Calculated properties

Q: What does DFT-PBEsol give for BaAu₂SiO₃Se (No. 1)?
A: The bulk modulus is 38 GPa.

Q: What does DFT-r2SCAN give for SnSi₃O₈ (No. 47)?
A: The lowest optical phonon at the zone centre (negative if imaginary) is 150.8 cm⁻¹, the mean lattice thermal conductivity at 300 K is 19.11 W/(m K) and the mean lattice thermal conductivity at 300 K with a single isotope of each element is 19.62 W/(m K).

Task: estimate the DFT-r2SCAN result for Al₆P₅As (No. 115) (under uniaxial strain of -1.6% in the [001] direction).
Answer: mean transverse strain 0.533 %

Task: estimate the DFT (LDA) result for Ni₂AuGa (No. 123).
Answer: volume 12 Å³/atom

Task: estimate the DFT (LDA) result for HfSnS₃Te (No. 156).
Answer: volume 23 Å³/atom

Q: What does MACE-MPA-0 (machine-learned potential) give for Bi₂O₂Te (No. 139) (+0.8% (001) biaxial strain)?
A: The lowest optical phonon at the zone centre (negative if imaginary) is 22.12 cm⁻¹.

Q: What does PET-OMat-S (machine-learned potential) give for CaAuZn₃ (No. 107)?
A: The shear modulus (Hill average) is 12.53 GPa, the Young's modulus (Hill average) is 35.10 GPa, the elastic constant C11 is 62.86 GPa, the elastic constant C12 is 51.18 GPa, the elastic constant C13 is 58.32 GPa and the elastic constant C33 is 85.79 GPa.

Q: What does DFT-PBEsol give for Pb₂Sb₂O₄BrCl (No. 38)?
A: The transverse speed of sound in a polycrystal is 1.888 km/s and the elastic Debye temperature is 235.3 K.

Task: estimate the DFT-HSE06 result for V2Ru3Zn (P4/mmm) (-2.4% uniaxial strain along [001], other dimensions held) (remark: doubtful: the k-mesh, or the interpolation on it, may be too coarse).
Answer: density of states within about 0.2 eV of the Fermi level 0.351 states/eV per atom

Task: estimate the vdW-DF-cx result for ZrTa (No. 129).
Answer: volume 20 Å³/atom

Task: estimate the DFT-r2SCAN result for CaAlGaTe₄ (No. 40).
Answer: density 4.787 g/cm³, mean distance to the nearest neighbour 2.737 Å, lattice constant a 11.54 Å, lattice constant b 11.52 Å, lattice constant c 6.758 Å and mean distance from Al to its 4 nearest neighbours 2.637 Å

Q: What does MS1 give for Zn2GeO4 (Cmc21)?
A: The computed band gap is 1.7 eV.
When Zn2GeO4 (R-3) is measured, the band gap is 4.9 eV (300 K).

Q: What does DFT-PBEsol give for GaAl₂P₂Sb (No. 119)?
A: The mean electron effective mass is 0.36 m_e.

Task: estimate the DFT-HSE06 result for AgMg₂InO₄ (No. 121).
Answer: mean electron effective mass 0.30 m_e

Q: What does DFT-r2SCAN give for Ta4WMo (P4/mmm)?
A: The density of states within about 0.2 eV of the Fermi level is 0.930 states/eV per atom, the Drude plasma energy (mean over directions) is 6.678 eV, the Drude plasma energy (in the basal plane) is 7.338 eV, the Drude plasma energy (along c) is 5.108 eV, the resistivity times mean free path, ρλ (mean over directions) is 6.802 10⁻¹⁶ Ω m² and the resistivity times mean free path, ρλ (in the basal plane) is 5.603 10⁻¹⁶ Ω m².

Task: estimate the DFT-PBEsol result for Ca4SnN4 (P-1) (on the lattice of Ca4TiN4).
Answer: lowest optical phonon at the zone centre (negative if imaginary) 85.23 cm⁻¹

Q: What does PBEsol+DMFT give for L12 TiCo₃ (No. 221) (+1.2% (110) biaxial strain)?
A: The largest lasting moment of a d shell in the paramagnet is 0.401 μB, the largest instantaneous moment of a d shell is 1.616 μB and the mass enhancement of the quasiparticles is 1.721.

Q: What does DFT-PBEsol give for Au2Ni3 (I4/mmm) (at 3 GPa)?
A: The computed band gap is 0.0 eV.

Task: estimate the DFT-r2SCAN result for RuCuBi₂O₆ (No. 146) (pressure: 6 GPa) (remark: not the ground state; doubtful: so small a gap may close between the k-points).
Answer: computed band gap 0.0 eV

Q: What does DFT (LDA) give for galena (PbS)?
A: The volume is 25 Å³/atom.
Experiment gives PbS (Fm-3m) a volume of 25.91 Å³/atom (150 K, diffraction).

Q: What does SevenNet-l3i5 (machine-learned potential) give for BaSi₂ (No. 212) (ε = +1.5% along [001], all other strain components zero)?
A: The energy relative to the unstrained cell is 1.007 meV/atom and the uniaxial stress, positive in tension is 0.823 GPa.

Q: What does DFT-PBEsol give for CaSiN₂ (No. 122) (pressure: 15 GPa)?
A: The lowest optical phonon at the zone centre (negative if imaginary) is 222.0 cm⁻¹, the mean electronic relative permittivity is 5.169, the long-wavelength refractive index (mean over directions) is 2.274 and the birefringence (extraordinary less ordinary index) is -0.084.

Q: What does DFT-HSE06 give for Na2GeN2 (I4/mmm) (-0.75% biaxial strain in the (100) plane)?
A: The volume is 16 Å³/atom.

Q: What does DFT-PBEsol give for RbKBaSrBr₆ (No. 146)?
A: The volume is 40 Å³/atom.

Task: estimate the DFT (LDA) result for γ-InSe (-2% (0001) biaxial strain).
Answer: computed band gap 0.5 eV
In the lab, unstrained InSe (layered bulk crystal, polytype not specified, R3m) shows a band gap of 1.35 eV (optical transmission).

Task: estimate the DFT-PBEsol result for TiV₂Rh₉ (No. 164).
Answer: density of states within about 0.4 eV of the Fermi level 0.704 states/eV per atom

Task: estimate the DFT-r2SCAN result for Ga₂Al₂PBi₃ (No. 156).
Answer: density 6.125 g/cm³, mean distance to the nearest neighbour 2.600 Å, lattice constant a 4.322 Å, lattice constant c 14.27 Å and mean distance from the Bi site to its 4 nearest neighbours 2.706 Å

Q: What does DFT-PBEsol give for Ga₂AlSb₃ (No. 36)?
A: The computed smallest direct gap is 0.371 eV.

Task: estimate the HISS result for In5GaAs2Sb4 (C2) (+3% biaxial strain in the (001) plane).
Answer: energy relative to the unstrained cell 18.72 meV/atom and mean in-plane stress, positive in tension 2.969 GPa

Q: What does DFT-PBEsol give for Rb2ScInI4Br2 (P-1)?
A: The static dielectric constant is 13.

Task: estimate the GFN1-xTB (tight binding) result for Ga4Al4P3As5 (Cm).
Answer: volume 22 Å³/atom

Task: estimate the DFT-HSE06 result for Rb₃AgMg₄Sb₄ (No. 107) (remark: doubtful: it includes the strain energy of another functional's geometry).
Answer: energy of mixing from RbMgSb and AgMgSb in the P4/nmm structure 22.02 meV/atom